compound, symmetry, system, theory, remark, heat of formation [eV atom⁻¹], measured
monoclinic lanthanum orthovanadate, -, -, LDA, doubtful: it includes the strain energy of another functional's geometry, -3.3, -
LaCrF6, Fm-3m, -, HSE06, -, -3.7, -
Ru3CuAl8, Immm, -, r2SCAN, -, -0.6, -
Pt4Co3NiGa4, P-1, -, PET-OMat-S (machine-learned potential), -, -0.4, -
ordered Ta0.625Nb0.375N, Amm2, -, PET-OMat-S (machine-learned potential), -, -1.1, -
Sc3Hf4Zr4, Immm, -, PBEsol, -, 0.0, -
K4Ta3BiO12, Im-3m, -, OFR2, doubtful: it includes the strain energy of another functional's geometry, -2.4, -
CaSn4O9, C2, -, PBEsol, -, -1.8, -
MgLaNi2Si2, P-3m1, -, HSE06, doubtful: it includes the strain energy of another functional's geometry, -0.6, -
Ag2CdO4, I41/a, -, WC, doubtful: it includes the strain energy of another functional's geometry, -0.4, -
platinum(IV) fluoride, I4_1md, -, LDA, -, -1.5, "PtF4 (Fdd2): formation enthalpy -681.2 kJ/mol (at 298 K, by solution calorimetry)"
La3AlTl3Sn2, Cm, -, r2SCAN, -, -0.6, -
ScTa2Ga4, I4/mmm, -, r2SCAN-L, doubtful: it includes the strain energy of another functional's geometry, -0.4, -
Hf5Te8, C2/m, -, r2SCAN, -, -0.9, -
Ba2CaScTi2O9, P-3m1, -, HSE06, -, -3.1, -
SnPt2STe5, Cm, -, optB88-vdW, doubtful: it includes the strain energy of another functional's geometry, -0.2, -
Mn2In3, P4/m, -, r2SCAN, not the ground state, 0.0, -
Ac4Se2TeSH4, C2/m, -, HSE06, -, -1.6, -
Cs2CuAuI6, I4/mmm, -, r2SCAN, -, -1.0, -
InNbO3, R-3, "sheet, 1 layer", HSE06, doubtful: it includes the strain energy of another functional's geometry, -2.2, -
V2CAs2, R-3m, -, rVV10, -, -0.3, -
V4CuAgGa2, Pm, -, MACE-MPA-0 (machine-learned potential), -, 0.0, -
NbCuAl, I4mm, -, HSE06, doubtful: it includes the strain energy of another functional's geometry, -0.3, -
Ba5SrTiO8, Immm, -, HSE06, -, -2.8, -
ZrTi3Nb2Sb2, I4mm, -, RPA@r2SCAN, -, -0.4, -
AuCu4, Immm, -, LDA, doubtful: it includes the strain energy of another functional's geometry, 0.0, -
MnFe3CoPd2Ni, C2/m, -, MACE-MPA-0 (machine-learned potential), -, 0.0, -
Co4In4Sn2BiSb, Pm, -, HSE06, doubtful: it includes the strain energy of another functional's geometry, 0.2, -
Mg2CdN2, I4/mmm, -, LDA, doubtful: it includes the strain energy of another functional's geometry, -0.5, -
Mg2NiPdO6, R3, -, PBEsol, -, -1.5, -
Hf4C2SiGe, P-6m2, -, MACE-MPA-0 (machine-learned potential), -, -0.8, -
InHf2Zr3N4, C2/m, -, optB88-vdW, doubtful: it includes the strain energy of another functional's geometry, -1.2, -